DFT results

According to PBE0, PbSiO4 (I-4, tetragonal) has a theoretical minimum direct band gap of 4.810 eV.

At the DD-RSH-CAM level, GaAl2PAs2 (I-4m2, tetragonal) (+1.2% biaxial strain in the (001) plane) shows a theoretical minimum direct band gap of 2.067 eV.

According to GW (G₀W₀@HSE06), InAl3P3As (Pm, monoclinic) (on the lattice of GaAl3P3As) has a theoretical minimum direct band gap of 2.642 eV.

As measured, GeO2 (rutile, P42/mnm) has a band gap of 4.68 eV (10 K, optical absorption). At the HSE06 hybrid DFT level, alpha-cristobalite GeO2 (P41212) shows a theoretical minimum direct band gap of 5.467 eV.

At the HSE06 hybrid DFT level, Cs2OsO2Br4 (C2/m, monoclinic) shows a theoretical minimum direct band gap of 3.133 eV and a directionally averaged hole effective mass (harmonic mean) of 3.177 m₀.

Measurements on Kr (Fm-3m) at ambient pressure find a band gap of 11.6 eV (exciton series limit in absorption and reflection). According to HSE06+D3, Kr (P6_3/mmc, hexagonal) (at 1 GPa) has a theoretical minimum direct band gap of 8.754 eV.

According to HSE06 hybrid DFT, CdN6 (C2, monoclinic) (-1.2% uniaxial strain along [100]) has a theoretical minimum direct band gap of 3.618 eV.

According to GFN1-xTB (tight binding), GeSi7 (Cm, monoclinic) has a theoretical minimum direct band gap of 0.724 eV.

At the HSE06 hybrid DFT level, MgZnTe2 (Pmc2_1, orthorhombic) shows a theoretical minimum direct band gap of 2.563 eV.

According to r2SCANh, Ba4BiAsO8 (Cmmm) has a theoretical minimum direct band gap of 3.017 eV.

At the HSE03 level, NbGaF6 (P312) (+0.8% biaxial strain in the (0001) plane) shows a theoretical minimum direct band gap of 3.978 eV.

At the r2SCAN+rVV10 level, Sc3BiSeTe5 (Cm, monoclinic) (+1% biaxial strain in the (100) plane) shows a theoretical minimum direct band gap of 0.946 eV.